crystal; space group; system; theory; remark; result; measured
SnGe2SiO8; C2/m, #12; -1% biaxial strain in the (001) plane; PBEsol+D3; -; theoretical electronic band gap 1.9 eV; -
vysotskite (PdS); P42/m; at 12 GPa; PBE; doubtful: the gap is so narrow that the bands may be crossed or inverted; theoretical smallest valence-to-conduction band gap at the same k-point 0.193 eV; PdS (P42/m): band gap = 1.6 eV (approximate, n-type)
Mg2ScKF8; Cm, #8; -; PET-MAD-S 1.6 (machine-learned potential); -; ΔEf -3.8 eV atom⁻¹; -
AgCs2SbCl6 double perovskite; Fm-3m, #225; -; PBEsol; -; "lowest optical phonon frequency at Γ (imaginary shown as negative) 18.58 cm⁻¹; mean high-frequency relative permittivity 4.845; directionally averaged long-wavelength refractive index 2.201; optical anisotropy Δn (ne − no) 0.000"; -
Al4CuNi2Co; Pmmm, #47; -; PET-OMat-S (machine-learned potential); without LO-TO splitting; highest-frequency Γ mode without LO–TO splitting 360 cm⁻¹; -
ZrHfO4; P2_1, #4; -3.6% biaxial strain in the (001) plane; PBEsol; doubtful; hole conductivity effective mass (directional harmonic mean) 0.928 m0; -
Rh; Fm-3m, #225; -; rSCAN; -; volume 14 A^3/atom; volume = 13.75 Å³/atom (diffraction)
Co6TiGe6; P6/mmm, #191; +2% biaxial strain in the (11-20) plane; LDA; -; near-Fermi-level density of states (DOS, window half-width ≈ 0.4 eV) 0.880 states/eV per atom; -
Zn6MnV; P4/mmm, #123; -0.8% biaxial strain in the (001) plane; PBEsol; doubtful; volume 13 A^3/atom; -
Pd10YNa; P6/mmm, #191; +1.6% uniaxial strain along [0001]; SevenNet-l3i5 (machine-learned potential); -; volume 18 A^3/atom; -
pyrite-type RuS2; Pa-3; at 6 GPa; r2SCAN; -; hole conductivity effective mass (directional harmonic mean) 0.939 m0; -
Sn2CuAu; Pnnm, #58; +2% uniaxial strain along [001]; PBE; -; "near-Fermi-level density of states (DOS, window half-width ≈ 0.2 eV) 0.333 states/eV per atom; energy relative to the unstrained structure 1.510 meV atom⁻¹; applied uniaxial stress (σ > 0 for tension) 1.326 GPa"; -
PbHfO2S; Pmm2; at 16 GPa; HSE06@PBE; -; theoretical electronic band gap 1.7 eV; -
NbLi2PO6; R3, #146; -; SevenNet-l3i5 (machine-learned potential); without LO-TO splitting; highest-frequency Γ mode without LO–TO splitting 789 cm⁻¹; -
IrPt2TiSi4; Pm; -; revPBE; -; theoretical electronic band gap 0.0 eV; -
Al2Ga2InN5; R3m, #160; -0.8% biaxial strain in the (11-20) plane; PBEsol; -; "hole conductivity effective mass (directional harmonic mean) 0.639 m0; energy relative to the unstrained structure 1.901 meV atom⁻¹; average in-plane stress (tensile positive) -3.104 GPa"; -
In3GaSb4; P-43m; -; LDA; doubtful; "estimated Vickers hardness (empirical correlation) 2.381 GPa; polycrystalline longitudinal elastic wave velocity vl 3.494 km/s; polycrystalline transverse sound velocity 1.651 km/s; Debye characteristic temperature from elastic data 173.6 K"; -
Hf3ZrO8; Cmmm, #65; +5.4% shear strain between [001] and [100]; PBE; -; effective mass of electrons 0.84 m0; -
GeSi2N4; Imma, #74; -; r2SCAN; -; "lattice constant a 5.577 Å; lattice parameter b 5.596 Å; lattice constant c 7.900 Å; density 4.980 g/cm3; avg. NN distance rNN 1.823 Å"; -
SrSi6N8; Imm2, #44; +4.5% shear strain between [001] and [100]; PBE0@PBE; -; theoretical smallest valence-to-conduction band gap at the same k-point 5.434 eV; -
cubic Li3Bi; Fm-3m; -; PBEsol; -; K0 30 GPa; -
MoP; P6_3/mmc, #194; -; LDA; doubtful: it includes the strain energy of another functional's geometry; ΔEf -0.7 eV atom⁻¹; -
PdCo2Ni; Pmm2; -; PET-OMat-S (machine-learned potential); without LO-TO splitting; highest-frequency Γ mode without LO–TO splitting 273 cm⁻¹; -
In4GaSb5; R3m; -0.5% uniaxial strain along [11-20]; PET-OMAD-S (machine-learned potential); -; volume 33 A^3/atom; -